Task: estimate the LDA result for C54 TiSi2 (Fddd) (+2.4% uniaxial strain along [100]).
Answer: V/N 13.8 A^3/atom
Measurements on unstrained TiSi2 (Fddd) find a volume of 14.14 Å³/atom (diffraction).

Task: estimate the PET-OMAD-S (machine-learned potential) result for InGaAlP3 (Imm2).
Answer: compression modulus 75 GPa

Task: estimate the GFN1-xTB (tight binding) result for omega-Nb (P6/mmm).
Answer: C11 88.67 GPa, C12 96.38 GPa, C13 49.32 GPa, C33 256.8 GPa and C44 -16.95 GPa

Q: What does PBEsol give for CaIn2Al2 (Imm2) (on the lattice of SrIn2Al2)?
A: The calculated energy band gap is 0.00 eV.

Q: What does AM05 give for NaCl-type zinc telluride?
A: The density of states N(E) averaged over approximately E_F ± 0.2 eV is 0.445 states/eV per atom, the Fermi-surface average of v_F is 6.362 10⁵ m/s and the energy relative to the P63mc (form 1) phase is 158.6 meV atom⁻¹.

Task: estimate the PBE result for K2NiF4-type Sr2HfO4 (at 4 GPa).
Answer: V/N 15.1 A^3/atom

Q: What does PET-MAD-S 1.6 (machine-learned potential) give for Ru2Al3 (I4/mmm)?
A: The E_form is -0.76 eV/atom.

Q: What does LDA give for half-Heusler MnPdSb (F-43m) (no spin)?
A: The V/N is 17.3 A^3/atom.
In the lab, MnPdSb (F-43m) shows a volume of 20.16 Å³/atom (diffraction).

Q: What does PBE give for Au2In3Sb (R3m)?
A: The density of states N(E) averaged over approximately E_F ± 0.2 eV is 0.362 states/eV per atom.

Q: What does WC give for manganese(II) oxide (R-3m) (-1.5% biaxial strain in the (0001) plane, other dimensions held)?
A: The maximum site-projected spin moment is 4.320 Bohr magnetons.
Experiment gives unstrained MnO (NaCl type, rhombohedrally distorted, R-3m) an ordered moment of 4.7 μB (for Mn).

Q: What does PBE give for Co2Ni2CuPd (P3m1) (-2% uniaxial strain along [0001])?
A: The unit cell dimension a is 2.590 Å, the c lattice constant is 24.47 Å, the D_calc is 9.464 g/cm3, the mean nearest-neighbour (NN) spacing is 2.469 Å, the shortest Cu nearest-neighbour distance is 2.517 Å and the distance from Cu to its farthest first-shell neighbor is 2.590 Å.

Task: estimate the PBE result for 27R-silicon carbide (+1.5% uniaxial strain along [1-100], other dimensions held).
Answer: total energy per atom referenced to zero strain 3.464 meV atom⁻¹ and uniaxial normal stress (compression negative) 7.075 GPa

Task: estimate the PBE+U result for PbSrTi2O6 (P4mm) (on the lattice of BaSrTi2O6).
Answer: calculated energy band gap 2.26 eV
Experimentally, Pb0.5Sr0.5TiO3 (alloy) has an optical gap of 3.55 eV (film).

Q: What does PBE give for Th2S3-type titanium(III) oxide (Pnma) (+1% biaxial strain in the (001) plane)?
A: The total energy per atom referenced to zero strain is 2.450 meV atom⁻¹ and the mean biaxial stress (tension positive) is 4.538 GPa.

Task: estimate the r²SCAN+D3(BJ) result for Mo2SSe2Te (P21/m) (+2.4% biaxial strain in the (001) plane, other dimensions held).
Answer: CBM effective mass 0.69 m_e

Q: What does PBEsol give for ordered Cs0.5K0.5Br0.5I0.5 (P4mm)?
A: The V/N is 46.7 A^3/atom.

Task: estimate the r2SCAN result for La2ScBiO6 (Fm-3m) (remark: doubtful: the gap is so narrow that the bands may be inverted).
Answer: CBM effective mass 1.15 m_e

Q: What does PBE give for silver tetrafluoroborate (Cmcm) (remark: doubtful: it includes the strain energy of another functional's geometry)?
A: The E_form is -2.25 eV/atom.

Task: estimate the RPBE result for Fe2Co3Pt3 (P4mm) (+1% uniaxial strain along [100]).
Answer: magnetization M 1.49 μ_B/atom

Q: What does GFN1-xTB (tight binding) give for 1T-PtS2 (P-3m1) (-2.4% biaxial strain in the (0001) plane) (remark: without LO-TO splitting)?
A: The highest-frequency Γ mode without LO–TO splitting is 258 cm-1.
In the lab, PtS2 (P-3m1) shows a highest zone-centre phonon of 343 cm⁻¹ (film, Raman).

Q: What does r2SCAN give for K4CdAsP (R3m) (remark: without LO-TO splitting)?
A: The highest-frequency Γ mode without LO–TO splitting is 335 cm-1.

Task: estimate the PBE result for VMn3O8 (Pmmm).
Answer: density of states N(E) averaged over approximately E_F ± 0.4 eV 0.258 states/eV per atom, DOS spin polarization near E_F 24.17 % and maximum site-projected spin moment 2.400 Bohr magnetons

Task: estimate the r2SCAN result for Ti2HfMoC4 (C2/m) (+2.4% uniaxial strain along [010]).
Answer: calculated energy band gap 0.00 eV

Q: What does PBEsol give for Mn3PtAs (P-4m2)?
A: The V/N is 17.6 A^3/atom.